First-principles data

crystal; symmetry; system; functional; remark; theoretical energy gap [eV]; lab value
Fe5Sn; No. 12; (0 1 0)-oriented surface, 8.2 Å film; HSE12s; -; 0.00; -
Sn; -; (110) film, about 8 Å thick, with Si for the outermost Sn; DFT-r2SCAN; -; 0.00; -
Ag2GeS3; Imm2; (100) surface, 5.7 Å film; DFT-r2SCAN; -; 1.14; bulk Ag2GeS3 (Cmc21): band gap = 1.98 eV (optical absorption edge)
ordered Hg0.2Zn0.8S0.4Te0.6; No. 160; (11-20)-oriented surface, 8.3 Å film; DFT-HSE06; -; 2.19; -
Cu2SiS3; No. 44; -; DFT-HSE06; -; 1.21; Cu2SiS3 (phase not stated): band gap = 2.56 eV
SrMn2F6; No. 12; (0 1 0)-oriented surface, 8.1 Å film; DFT-HSE06; not the ground state; 4.47; -
Pt2NiCu3; -; thin film exposing the (001) face, about 11 Å thick (on the ordered crystal's own axes), with Co for the outermost Cu; DFT-HSE06; -; 0.00; -
RbICl; No. 2; (1 0 0)-oriented surface, 18.3 Å film; DFT-HSE06; -; 2.95; -